First-principles data

| compound | symmetry | system | method | theoretical energy gap [eV] | lab value |
|---|---|---|---|---|---|
| (100) InPt2As surface | #31 | 7.4-Å-thick slab | DFT (PBE) | 0.00 | - |
| PtSn2S3Se3 | #8 | isolated sheet, 2-layer | HSEsol | 1.48 | - |
| wurtzite GaP | P63mc | (10-10) surface, 9.9 Å film | HSE06@PBE | 2.09 | GaP (wurtzite, P63mc): band gap 2.13 eV (nanostructure, 4 K) |
| Ge2Sb2Te5 | Cm | (010) surface, 12.0 Å film | AM05 | 0.50 | bulk Ge2Sb2Te5 (amorphous): optical gap 0.7 eV (Tauc gap, r = 2, approximate, Tauc plot) |
| HfSeTe | #10 | isolated sheet, 2-layer | HSEsol | 0.00 | - |
| hexagonal cadmium telluride | - | - | HSE06@PBE | 1.29 | CdTe (P63mc): band gap 1.47 eV (film, UV-Vis absorption) |
| (010) BiSbSeTe2 surface | #8 | 8.5-Å-thick slab | TPSS | 0.49 | - |
| WMoS2Se2 | Cm | sheet, 1 layer | r2SCAN meta-GGA | 1.80 | WMoS2Se2 (alloy, P63/mmc): optical gap 1.74 eV (nanostructure, UV-Vis absorbance) |
| silicon dioxide | - | (001) thin film, ≈8 Å thick, Si → Hf substitution at the outermost Si sites | HSE06 hybrid DFT | 2.15 | - |
| ordered Ba0.5Sr0.5Cl2 | #123 | - | HSE06 hybrid DFT | 6.45 | - |
| BiSbSe2I2 | #11 | isolated sheet, layer number N = 1 | HSEsol | 1.83 | - |
| gallium(III) arsenide | - | (10-10) thin film, ≈10 Å thick, As → Sb substitution at the outermost As sites | DFT (PBE) | 0.28 | - |